Compound	Symmetry	System	experiment	Functional	Remark	Result
Ca2Mg3Y	P4/mmm	(110) surface, 10.8 Å film	-	LDA	-	computed energy band gap 0.00 eV
YBa2O3F	P4/nmm, #129	-	-	r2SCAN+D3(BJ)	-	heat of formation -3.53 eV per atom
Ga4Ge4TeS3	Pm, #6	-	-	PET-OMat-S+D3(BJ) (machine-learned potential)	-	incompressibility 33 GPa
Al4HfZr2C6	R-3m	neutral Zr interstitial, 52-atom cell, from the pure elements	-	optPBE-vdW	doubtful: it includes the strain energy of another functional's geometry	formation enthalpy 1.90 eV
AlCu3La2	P63/mmc, #194	La_Al (q = 0) center, 36-atom host supercell	-	r2SCAN+SOC	-	density of states N(E) averaged over approximately EF ± 0.4 eV 0.597 states/eV per atom
Au3Na2KP2	R-3m, #166	V_Na (q = 0) center, 32-atom cell, μi = μi(pure element)	-	PET-OMat-S+D3(BJ) (machine-learned potential)	-	formation enthalpy 1.53 eV
Ga2CaSr	Amm2, #38	-	-	PBEsol	without LO-TO splitting	highest Γ-point phonon frequency 196 cm^-1
PdCa3Ba	-	(10-10) surface slab, film thickness ~14 Å, plane indexed on the ordered lattice, Eu replacing the outermost Ba atoms	-	r²SCAN	-	WF 2.71 eV
AcCsTe2	R-3m, #166	-	-	PBEsol	-	cell volume per atom 44.4 A^3/atom
SrTiF6 (strontium hexafluorotitanate)	R-3m, #166	(11-20) surface plane, 14.3 Å slab	-	HSE06	-	specific surface energy 0.10 J m-2
Hf3S5Te	P3m1, #156	I_S center (site 3 of 5), 1 in every 20 substituted	-	HSE06+D3(BJ)	-	density of states N(E) averaged over approximately EF ± 0.4 eV 0.207 states/eV per atom
ReWS4	Pmmn, #59	isolated sheet, thickness 1 layer	-	vdW-DF3-opt2	-	cleaving energy 0.43 J m-2
RuLaBa2O6	R-3, #148	Nb_Ba center, 1 in every 8 substituted	-	HLE16	not the ground state	total magnetic moment per cell 9.001 Bohr magnetons; largest atomic spin magnetic moment 1.871 Bohr magnetons
Sn3Pd2RuMg3	P-62m, #189	-	-	r²SCAN	-	unit cell dimension a 7.569 Å; lattice parameter c 3.366 Å; D_calc 7.388 g/cm3; ⟨dNN⟩ 2.777 Å; minimum atomic pair distance r_min 2.706 Å
As3Se4	-	Sb_As center (site 1 of 2) in a sheet, 1 in every 12 substituted	-	r2SCAN+SOC	doubtful: it includes the strain energy of another functional's geometry	substitution energy E_sub -0.23 eV
GaCuSiSe4	I-4, #82	Li_i (q = 0) center, 35-atom cell, μi = μi(pure element)	-	LDA	doubtful: it includes the strain energy of another functional's geometry	formation enthalpy -0.67 eV
CuLuSrSe3	Cmcm, #63	-	-	OFR2	-	computed largest gap near EF 1.206 eV; computed occupied-unoccupied gap 1.206 eV
Cu2MgSiSe3Te	Cm, #8	(0 1 0) surface plane, 12.2 Å slab	-	optPBE-vdW	-	CBM depth below vacuum 4.08 eV
Nb2Sn3	Cmce	(110) surface, 11.2 Å film	-	WC	-	WF 4.28 eV
Zn3NiZr4	P4/mmm, #123	Cd_Zn center (site 2 of 2), 1 in every 12 substituted	-	vdW-DF2	doubtful: it includes the strain energy of another functional's geometry	substitution energy E_sub 0.75 eV
RbSb2Se4	P-1, #2	(0 0 1) surface plane, 9.3 Å slab	-	PBEsol	-	E_vac − E_VBM 4.98 eV
stannite copper cadmium germanium selenide	-	-	a = 5.748, c = 11.053 Å (tetragonal stannite, diffraction), density 5.707 g/cm³ (stannite, 300 K, X-ray)	r²SCAN	-	unit cell dimension a 5.777 Å; lattice parameter c 11.09 Å; D_calc 5.638 g/cm3; ⟨dNN⟩ 2.440 Å; minimum atomic pair distance r_min 2.407 Å
Cu4Pd5	I4/mmm, #139	(1 1 0) surface plane, 11.4 Å slab	-	HSE06	-	density of states N(E) averaged over approximately EF ± 0.2 eV 0.320 states/eV per atom
RuRh2Co	P4/mmm	-	-	r²SCAN	doubtful	cell volume per atom 13.1 A^3/atom